Calculated properties

According to PBEsol, trimagnesium diantimonide (#164) has a volume of 25.8 Å³ per atom. Experiment gives it a volume of 26.18 Å³/atom (diffraction).
According to r2SCAN, CdHg6Te7 (#160) has a volume of 35.5 Å³ per atom.